Simulation summary

At the r²SCAN+rVV10 level, Mo2MnS2Se4 [P3m1] (remark: not the ground state; without LO-TO splitting) shows a highest Γ-point phonon frequency of 353 cm⁻¹.
According to GFN1-xTB (tight binding), zincblende BP (ε_[001] = -0.8%, uniaxial) (remark: without LO-TO splitting) has a highest Γ-point phonon frequency of 787 cm⁻¹. In experiments on unstrained BP (zinc blende, F-43m), the highest zone-centre phonon is 794 cm⁻¹ (300 K, Raman scattering).
At the rVV10 level, PbO [Pnma] (remark: without LO-TO splitting) shows a highest Γ-point phonon frequency of 470 cm⁻¹.
According to r²SCAN, MgHfPtZn [F-43m] (at 15 GPa) (remark: without LO-TO splitting) has a highest Γ-point phonon frequency of 313 cm⁻¹.
According to GGA-PBEsol, WMoRuNi [Pmmm] (remark: without LO-TO splitting) has a highest Γ-point phonon frequency of 239 cm⁻¹.
At the GGA-PBEsol level, LaSc2NO2 [P-3m1] (remark: without LO-TO splitting) shows a highest Γ-point phonon frequency of 549 cm⁻¹.
At the r²SCAN level, rocksalt HfC (biaxially strained by +2% in the (111) plane) (remark: without LO-TO splitting) shows a highest Γ-point phonon frequency of 396 cm⁻¹.
According to PET-OMAD-S (machine-learned potential), AgAlTe2 [P-4m2] (remark: without LO-TO splitting) has a highest Γ-point phonon frequency of 334 cm⁻¹.
According to r²SCAN+rVV10, Zn3Al [I4/mmm] (remark: without LO-TO splitting) has a highest Γ-point phonon frequency of 251 cm⁻¹.
At the MACE-MPA-0 (machine-learned potential) level, K2YO6I [Fm-3m] (biaxially strained by +1% in the (001) plane) (remark: without LO-TO splitting) shows a highest Γ-point phonon frequency of 691 cm⁻¹.
At the r²SCAN level, BaSr3H4As4 [Imm2] (remark: without LO-TO splitting) shows a highest Γ-point phonon frequency of 2302 cm⁻¹.
At the GGA-PBEsol level, V2Co3Ni [Cmmm] (at 2.5 GPa) (remark: without LO-TO splitting) shows a highest Γ-point phonon frequency of 317 cm⁻¹.
According to GGA-PBEsol, SnPbZn2SeTe3 [Pm] (remark: without LO-TO splitting) has a highest Γ-point phonon frequency of 191 cm⁻¹.
At the r²SCAN level, In5As4Sb [R3m] (at 0.5 GPa) (remark: without LO-TO splitting) shows a highest Γ-point phonon frequency of 225 cm⁻¹.
According to MACE-MPA-0 (machine-learned potential), ScTiP2 [R-3m] (at 10 GPa) (remark: without LO-TO splitting) has a highest Γ-point phonon frequency of 391 cm⁻¹.
At the PET-OMAD-S (machine-learned potential) level, Ga4PAs2Sb [P-42m] (remark: without LO-TO splitting) shows a highest Γ-point phonon frequency of 322 cm⁻¹.
According to GGA-PBEsol, TiRhGe [P-62m] (remark: without LO-TO splitting) has a highest Γ-point phonon frequency of 293 cm⁻¹.
According to PET-OMat-S (machine-learned potential), MoCoRh5Pb [Pmmm] (remark: without LO-TO splitting) has a highest Γ-point phonon frequency of 229 cm⁻¹.
According to PET-OMat-S (machine-learned potential), GeSi6C [R3m] (+2.4% uniaxial strain along [1-100], other dimensions held) (remark: without LO-TO splitting) has a highest Γ-point phonon frequency of 722 cm⁻¹.
According to PET-OMAD-S (machine-learned potential), HfZrZnGa [I-4m2] (remark: without LO-TO splitting) has a highest Γ-point phonon frequency of 210 cm⁻¹.
At the PET-MAD-S 1.6 (machine-learned potential) level, chalcopyrite ZnSiN2 (biaxially strained by +3% in the (110) plane) (remark: without LO-TO splitting) shows a highest Γ-point phonon frequency of 842 cm⁻¹.
According to MACE-MPA-0 (machine-learned potential), Mg5S3SeTe [R3m] (remark: without LO-TO splitting) has a highest Γ-point phonon frequency of 372 cm⁻¹.
At the PET-OMAD-S (machine-learned potential) level, SrIn4Bi2 [C2/m] (remark: without LO-TO splitting) shows a highest Γ-point phonon frequency of 130 cm⁻¹.
At the r²SCAN level, Ag5In [C2/m] (remark: without LO-TO splitting) shows a highest Γ-point phonon frequency of 159 cm⁻¹.
At the r²SCAN+rVV10 level, BN [P-6m2] (+1.5% uniaxial strain along [0001]) (remark: without LO-TO splitting) shows a highest Γ-point phonon frequency of 1375 cm⁻¹. In experiments on unstrained BN (hexagonal layered (h-BN), P63/mmc), the highest zone-centre phonon is 1365 cm⁻¹ (powder, Raman spectroscopy).
According to HSE, Co3NiCu8 [P-3m1] (remark: doubtful: the result may have an error that comes from the set-up or the analysis; without LO-TO splitting) has a highest Γ-point phonon frequency of 253 cm⁻¹.
At the GGA-PBEsol level, Ag2Au [I4/mmm] (remark: without LO-TO splitting) shows a highest Γ-point phonon frequency of 162 cm⁻¹.
At the r²SCAN level, TiPtAuCu [I-4m2] (remark: without LO-TO splitting) shows a highest Γ-point phonon frequency of 230 cm⁻¹.
At the HSE06+D3 level, LaHI2 [R3m] (remark: without LO-TO splitting) shows a highest Γ-point phonon frequency of 887 cm⁻¹.
At the HISS level, VFe4AlSi2 [R-3m] (biaxially strained by -1.5% in the (10-10) plane) (remark: without LO-TO splitting) shows a highest Γ-point phonon frequency of 446 cm⁻¹.
According to PBEsol+SOC, SbRh3 [Pm-3m] (+2.4% biaxial strain in the (001) plane, other dimensions held) (remark: without LO-TO splitting) has a highest Γ-point phonon frequency of 210 cm⁻¹.
At the GGA-PBEsol level, ScCoFeGe2 [I-4m2] (remark: without LO-TO splitting) shows a highest Γ-point phonon frequency of 348 cm⁻¹.